{"formula": "trigonal Te", "sg": "P3121", "expt.": "highest zone-centre phonon = 141 cm⁻¹ (Raman at room temperature)", "xc": "PBE+D3", "remark": "without LO-TO splitting", "highest zone-center phonon frequency [cm-1]": 127}
{"formula": "SrPbRu2O6", "sg": "Fm-3m, No. 225", "xc": "PET-OMat-S (machine-learned potential)", "lowest optical phonon at the zone centre (negative if imaginary) [cm⁻¹]": -192.9}
{"formula": "GeSi5", "sg": "Imm2, No. 44", "case": "under +1.2% shear between [100] and [001]", "xc": "PET-MAD-S 1.6 (machine-learned potential)", "energy relative to the unstrained cell [meV/atom]": 0.753, "shear stress [GPa]": 0.887}
{"formula": "Mo3ReS8", "sg": "P-6m2, No. 187", "xc": "r²SCAN", "remark": "doubtful: it includes the strain energy of another functional's geometry", "formation energy [eV/atom]": -0.80}
{"formula": "CrNbN2", "sg": "Fd-3m", "xc": "r²SCAN", "density of states within about 0.4 eV of the Fermi level [states/eV per atom]": 0.428, "spin polarisation near the Fermi level [%]": 23.49, "largest spin moment on one atom [μB]": 2.618}
{"formula": "FeB-type TiSi", "sg": "Pnma", "case": "at 10 GPa", "xc": "PBEsol", "density of states within about 0.2 eV of the Fermi level [states/eV per atom]": 0.286}
{"formula": "SiSn", "sg": "P-3m1, No. 164", "xc": "MACE-MPA-0 (machine-learned potential)", "volume [Å³/atom]": 27.4}
{"formula": "GaIn3PSb2As", "sg": "Pm, No. 6", "xc": "PET-OMat-S (machine-learned potential)", "elastic Debye temperature [K]": 235.3}
{"formula": "Sb2Te3", "sg": "R-3m", "expt.": "band gap = 0.3 eV (tetradymite, 298 K)", "xc": "TASK", "calculated band gap [eV]": 0.00}
{"formula": "Ni3Ir", "sg": "Pmm2, No. 25", "xc": "LDA", "density of states within about 0.2 eV of the Fermi level [states/eV per atom]": 1.949, "mean Fermi velocity [10⁵ m/s]": 1.606, "spin polarisation near the Fermi level [%]": -24.67, "largest spin moment on one atom [μB]": 0.488}
{"formula": "SrPbAsBr", "sg": "Pmm2, No. 25", "xc": "revPBE", "hole mass (harmonic mean over directions) [m_e]": 0.881}
{"formula": "HfWCAl", "sg": "R3m", "xc": "PBEsol", "calculated band gap [eV]": 0.00}
{"formula": "NbZrTi2O8", "sg": "I-4m2", "xc": "PW91", "calculated band gap [eV]": 0.00}
{"formula": "ZrGeO4", "sg": "Cmmm, No. 65", "case": "pressurized to 3 GPa", "xc": "PBEsol", "calculated band gap [eV]": 1.40}
{"formula": "2H-SiC", "sg": "P63mc", "case": "started as wurtzite", "expt.": "electronic permittivity = 6.84 (along c, long-wavelength limit of Cauchy fit to measured indices), refractive index = 2.6686 (2H, at 500 nm); SiC (phase not stated): size of the birefringence = 0.043 (visible)", "xc": "PBEsol", "lowest optical phonon at the zone centre (negative if imaginary) [cm⁻¹]": 253.2, "mean electronic relative permittivity": 7.144, "long-wavelength refractive index (mean over directions)": 2.673, "birefringence (extraordinary less ordinary index)": 0.071}
{"formula": "pyrite-type RhSe2", "sg": "Pa-3", "expt.": "volume = 17.84 Å³/atom (diffraction)", "xc": "PBE", "volume [Å³/atom]": 18.8}
{"formula": "Ba2ScTaS6", "sg": "R-3", "xc": "PET-OMat-S (machine-learned potential)", "formation energy [eV/atom]": -1.68}
{"formula": "CsRbPb2Cl6", "sg": "P4/mmm", "xc": "PBEsol", "calculated smallest direct gap [eV]": 1.827}
{"formula": "La2YScO6", "sg": "Amm2, No. 38", "xc": "r²SCAN", "remark": "doubtful", "hole mass (harmonic mean over directions) [m_e]": 1.237}
{"formula": "InGaAl2O6", "sg": "Cm, No. 8", "xc": "r²SCAN", "calculated band gap [eV]": 3.30}
{"formula": "Ba2InSbSe5", "sg": "Cmc21", "expt.": "band gap = 1.92 eV (powder)", "xc": "LDA", "calculated band gap [eV]": 0.65}
{"formula": "sphalerite-type CdTe", "case": "-0.5% [111] uniaxial strain", "expt.": "unstrained CdTe (F-43m): highest zone-centre phonon = 141 cm⁻¹ (Raman scattering)", "xc": "PBEsol", "remark": "without LO-TO splitting", "highest zone-center phonon frequency [cm-1]": 142}
{"formula": "Sn4Ge3", "sg": "C2/m", "case": "-2.4% biaxial strain in the (010) plane", "xc": "PBE", "remark": "doubtful", "energy relative to the unstrained cell [meV/atom]": 4.599}
{"formula": "Ag2Se", "sg": "Pn-3m, No. 224", "expt.": "Ag2Se (P212121): hole mass = 0.54 m_e", "xc": "WC", "hole mass (harmonic mean over directions) [m_e]": 0.640}